{"compound": "Hf2TiCN2", "space_group": "P3m1", "system": "P substituting for C, 1 in 4", "method": "PBEsol", "substitutional energy [eV]": 1.21}
{"compound": "tetragonal AlBAs₂", "space_group": "P-4m2", "method": "PBE+D3", "bulk modulus B_0 [GPa]": 89}
{"compound": "orthorhombic TiGeSi", "space_group": "Fdd2", "system": "Zn_Si center, 1 in 12", "method": "PBEsol", "unit-cell parameter a [angstrom]": 4.880, "lattice parameter b [angstrom]": 8.649, "unit cell dimension c [angstrom]": 8.365, "mean dopant-site bond length (CN = 10) [angstrom]": 2.722, "change in average atomic volume [%]": 0.592}
{"compound": "orthorhombic titanium(IV) oxide", "space_group": "Pnma", "system": "(010) slab, 7.5 Å film", "method": "MACE-MPA-0 (machine-learned potential)", "remark": "doubtful", "surface energy γ [J m-2]": 0.41, "measured": "TiO2 (rutile, P42/mnm): mean surface energy 2.2 J/m² (anhydrous surface)"}
{"compound": "orthorhombic Ga₃PAs₂", "space_group": "Pmn2₁", "system": "(100) slab, 5.9 Å film", "method": "HSE06@PBE", "electron affinity χ [eV]": 4.65}
{"compound": "orthorhombic Si₂CGe", "space_group": "Pmn2₁", "system": "(100) slab, 8.6 Å film", "method": "r²SCAN", "electron affinity χ [eV]": 4.43}
{"compound": "Au3Ag", "space_group": "C2/m", "system": "(010) surface, 8.6 Å film", "method": "PW91", "calculated E_gap [eV]": 0.00}
{"compound": "Sr2ZrTiO6", "space_group": "Fm-3m", "method": "LDA", "static dielectric constant": 323.2}
{"compound": "monoclinic Zr₂GeSi₃N₈", "space_group": "Pm", "method": "PET-MAD-S 1.6 (machine-learned potential)", "maximum phonon frequency at Γ (simulation cell) [1/cm]": 1036}
{"compound": "2H-LiNbS2", "space_group": "P63/mmc", "system": "(11-20) surface, 8.4 Å film", "method": "PBEsol", "remark": "doubtful: it includes the strain energy of another functional's geometry", "surface energy γ [J m-2]": 1.71}
{"compound": "tetragonal ZrSiO", "space_group": "P4/nmm", "method": "PBEsol", "density of electronic states g(E) within roughly 0.4 eV on either side of the Fermi level [states/eV per atom]": 0.201}
{"compound": "rhombohedral CaPbS₂", "space_group": "R-3m", "system": "(11-20) slab, 8.1 Å film", "method": "rSCAN", "VBM depth below vacuum [eV]": 4.64}
{"compound": "V2WC3", "space_group": "P-62c", "method": "PET-OMat-S (machine-learned potential)", "average volume per atom [Å³ per atom]": 9.7}
{"compound": "tetragonal LiAg", "space_group": "I4₁/amd", "method": "LAK", "remark": "doubtful: it includes the strain energy of another functional's geometry", "heat of formation [eV per atom]": -0.10}
{"compound": "orthorhombic ordered PtGe₀.₅Si₀.₅", "space_group": "Pmn2₁", "system": "(100) slab, 7.3 Å film", "method": "PBEsol", "E_vac − E_F [eV]": 4.86}
{"compound": "IrPtSi2", "space_group": "Pmn21", "system": "(100) surface, 7.1 Å film", "method": "PBEsol", "surface energy γ [J m-2]": 2.19}
{"compound": "2H-zinc monosulfide", "system": "(11-20) slab, 3.8 Å film", "method": "PBE", "surface energy γ [J m-2]": 0.29}
{"compound": "trigonal ordered Ga₀.₅Al₀.₅N", "space_group": "P3m1", "system": "neutral Va_Al center, 36-atom cell", "method": "PBEsol", "average nearest-neighbor outward relaxation at the defect site [angstrom]": 0.226, "max. displacement of host atoms [angstrom]": 0.244}
{"compound": "Ga4PAsSb2", "space_group": "P1", "system": "neutral Sb vacancy (site 2 of 2), 32-atom cell, from the pure elements", "method": "WC", "remark": "doubtful: it includes the strain energy of another functional's geometry", "formation energy E_f [eV]": 1.83}
{"compound": "rhombohedral NaLaTe₂", "space_group": "R-3m", "method": "r²SCAN", "average volume per atom [Å³ per atom]": 34.8}
{"compound": "Cd3PbS2Se2", "space_group": "I4/mmm", "method": "r²SCAN", "calculated E_gap [eV]": 0.00}
{"compound": "monoclinic BiSbTe₃", "space_group": "P2/m", "system": "two-dimensional crystal, 2 layers", "method": "PBE+D3", "CBM effective mass [m₀]": 0.09}
{"compound": "ε-FeSi", "space_group": "P213", "method": "SCAN", "calculated minimum direct energy gap [eV]": 0.437, "measured": "smallest direct gap 0.07 eV (cubic FeSi (B20), single crystal, 7 K, spectroscopic ellipsometry)"}
{"compound": "zinc-blende mercury(II) telluride", "method": "PBE", "remark": "doubtful", "G_VRH [GPa]": 10.95, "Young's modulus (Voigt–Reuss–Hill average) [GPa]": 29.68, "c11 [GPa]": 42.09, "c12 [GPa]": 30.27, "c44 [GPa]": 16.53, "ν (Hill average)": 0.355, "measured": "shear modulus 14.7 GPa, Young's modulus 39.4 GPa (290 K, Hill average from single-crystal stiffnesses), C11 54.1 GPa (300 K), C12 38.1 GPa (zincblende, 290 K), C44 20.4 GPa (single crystal, 290 K), Poisson's ratio 0.344 (isotropic average of measured elastic constants)"}
{"compound": "In4Te3", "space_group": "R-3m", "system": "As substituting for In (next to 6 Te), 1 in 16", "method": "PBEsol", "substitutional energy [eV]": 0.81}
{"compound": "indium monoarsenide", "system": "(110) slab, about 9 Å thick", "method": "HSE06@PBE", "calculated E_gap [eV]": 1.27}
{"compound": "trigonal ordered Si₀.₂₅Ge₀.₇₅O₂", "space_group": "P3m1", "method": "r2SCAN+D3(BJ)", "heat of formation [eV per atom]": -1.95}
{"compound": "trigonal ordered MoS₁.₅Se₀.₅", "space_group": "P3m1", "system": "neutral Fᵢ center, 24-atom cell, from the pure elements", "method": "SCAN", "remark": "doubtful: it includes the strain energy of another functional's geometry", "formation energy E_f [eV]": -0.35}
{"compound": "TiVO4", "space_group": "Cmmm", "system": "(010) surface, 13.0 Å film", "method": "BLYP", "density of electronic states g(E) within roughly 0.2 eV on either side of the Fermi level [states/eV per atom]": 0.358, "near-E_F spin polarization [%]": 99.95, "largest on-site spin moment [μ_B]": 1.069}
{"compound": "cubic Sc₄MgZnO₈", "space_group": "F-43m", "method": "MACE-MPA-0 (machine-learned potential)", "average volume per atom [Å³ per atom]": 12.2}
{"compound": "rhombohedral zinc metasilicate", "space_group": "R32", "system": "Fe_Si center, 1 in 8", "method": "PBEsol", "total spin magnetic moment of the cell [μ_B]": 1.999, "largest on-site spin moment [μ_B]": 1.709}
{"compound": "MgHgI4", "space_group": "P21/m", "system": "sheet, 1 layer", "method": "LDA", "remark": "doubtful", "orientationally averaged effective hole mass (harmonic average) [m₀]": 0.901}